{"compound": "MnCoNi6", "space_group": "P4/mmm, No. 123", "method": "PBE", "E_form [eV/atom]": -0.1}
{"compound": "Sn3S2Se4", "space_group": "C2/m", "method": "r²SCAN+D3(BJ)", "remark": "doubtful", "harmonic average of the effective mass of holes over crystal directions [m₀]": 2.232}
{"compound": "Cr2SbTe", "space_group": "P-6m2, No. 187", "system": "(11-20)-oriented surface, 6.0 Å thick layer", "method": "PBEsol", "vacuum work function [eV]": 4.4}
{"compound": "wurtzite beryllium oxide", "space_group": "P6_3mc, No. 186", "system": "(11-20)-oriented surface, 10.8 Å thick layer", "expt.": "bulk BeO (wurtzite, P63mc): band gap 10.6 eV", "method": "PBEsol", "calculated band-gap energy [eV]": 6.1}